First-principles data

Compound, Symmetry, System, expt., Method, Result
Cr2SbAsO6, R3, transition: Curie, -, r²SCAN+rVV10 fit to orders, paramagnetic Curie temperature θp by total-energy mapping of magnetic orders -457 K; spin-wave bandwidth (total-energy mapping method) 72 meV
KCo2F7, C2/m, transition: Néel, -, r²SCAN+U fit to orders, paramagnetic Curie temperature θp by total-energy mapping of magnetic orders -276 K
HgMn2O4, I41/amd, transition: Néel, -, r²SCAN+U fit to orders, paramagnetic Curie temperature θp by total-energy mapping of magnetic orders -129 K
K8Ni2Mo3O16, C2, transition: Curie, -, r²SCAN+U fit to orders, paramagnetic Curie temperature θp by total-energy mapping of magnetic orders 15 K
LiMnAs, P4/nmm, transition: Néel, -, r²SCAN+rVV10 fit to orders, paramagnetic Curie temperature θp by total-energy mapping of magnetic orders -2411 K; spin-wave bandwidth (total-energy mapping method) 149 meV; magnon speed from a fit to the energies of magnetic configurations 39.8 km/s
Na2WTcO6, P2_1/c, transition: Néel, -, r²SCAN+U fit to orders, paramagnetic Curie temperature θp by total-energy mapping of magnetic orders -946 K
orthorhombic LaFeO3, Pnma, transition: Néel, "Curie-Weiss temperature -2000 K (very approximate, Curie-Weiss law poorly obeyed)", r²SCAN+U fit to orders, paramagnetic Curie temperature θp by total-energy mapping of magnetic orders -1019 K; spin-wave bandwidth (total-energy mapping method) 91 meV; magnon speed from a fit to the energies of magnetic configurations 31.1 km/s
Ba3Cr2O8, C2, transition: Curie, "Ba3Cr2O8 (R-3m): Curie-Weiss temperature -6.6 K (by magnetic susceptibility, on a polycrystal)", r²SCAN fit to orders, paramagnetic Curie temperature θp by total-energy mapping of magnetic orders 35 K; spin-wave bandwidth (total-energy mapping method) 31 meV; spin-wave stiffness constant from a fit to the energies of magnetic configurations 65 meV Å²
AlCr3O6, P2, transition: Néel, -, r²SCAN+U fit to orders, paramagnetic Curie temperature θp by total-energy mapping of magnetic orders -182 K; spin-wave bandwidth (total-energy mapping method) 57 meV; magnon speed from a fit to the energies of magnetic configurations 9.2 km/s
ε-FeO(OH), -, transition: Néel, "FeO(OH) (β, I4/m): Curie-Weiss temperature -640 K", r²SCAN+U fit to orders, paramagnetic Curie temperature θp by total-energy mapping of magnetic orders -860 K; spin-wave bandwidth (total-energy mapping method) 75 meV; magnon speed from a fit to the energies of magnetic configurations 24.6 km/s
Rb3NiF5, P4/mmm, transition: Néel, -, r²SCAN+U fit to orders, paramagnetic Curie temperature θp by total-energy mapping of magnetic orders -178 K; spin-wave bandwidth (total-energy mapping method) 44 meV; magnon speed from a fit to the energies of magnetic configurations 19.4 km/s
MgMn2As2, P-4m2, transition: Néel, -, r²SCAN fit to orders, paramagnetic Curie temperature θp by total-energy mapping of magnetic orders -2297 K